{"formula": "orthorhombic boron nitride (BN)", "sg": "Fmm2", "case": "at 2 GPa", "xc": "rev-vdW-DF2", "volume per atom [Å³ per atom]": 8.6, "experimental value": "BN (F-43m) at ambient pressure: volume = 5.91 Å³/atom (diffraction)"}
{"formula": "diamond cubic silicon", "sg": "Fd-3m", "case": "at 4.5 GPa", "xc": "SCC-DFTB (tight binding)", "volume per atom [Å³ per atom]": 19.5, "experimental value": "Si (Fd-3m) at ambient pressure: volume = 20.02 Å³/atom (diffraction)"}
{"formula": "cubic titanium carbide", "case": "at 6 GPa", "xc": "DFT (PBEsol)", "volume per atom [Å³ per atom]": 9.7, "experimental value": "TiC (Fm-3m) at ambient pressure: volume = 10.13 Å³/atom (diffraction)"}
{"formula": "hexagonal titanium monosulfide (TiS)", "sg": "P-6m2", "xc": "DFT (LDA)", "volume per atom [Å³ per atom]": 14.1, "experimental value": "TiS (R-3m): volume = 14.86 Å³/atom (diffraction)"}